Simulation summary

According to GGA-PBEsol, HfNb3N4 (space group P-6m2) has a density of 10.02 g cm⁻³, a ⟨dNN⟩ of 2.195 Å, a unit cell dimension a of 2.988 Å, a c lattice constant of 11.00 Å and an average of the 6 shortest interatomic distances from the Nb site of 2.197 Å.
According to GGA-PBE, rhombohedral Ti3Si3N8 (space group R3, No. 146) has an effective mass of electrons of 1.65 m_0.
According to GGA-PBE, tetragonal Ba2ZrSnO6 (space group P4/mmm, No. 123) (pressurized to 3 GPa) has a calculated band-gap energy of 3.11 eV. Measurements on BaZr0.5Sn0.5O3 (alloy, Pm-3m) at ambient pressure find a band gap of 4.2 eV (UV-vis diffuse reflectance at room temperature).
According to GGA-PBEsol, orthorhombic ordered Ta0.5Nb0.5Sb (space group Imm2, No. 44) ((100)-plane biaxial strain: +1.6%) has a unit cell dimension a of 3.610 Å, a unit cell dimension b of 3.764 Å, a c lattice constant of 12.28 Å, a density of 10.30 g cm⁻³, a ⟨dNN⟩ of 2.778 Å and a minimum first-shell coordination distance d_min of Nb of 2.772 Å.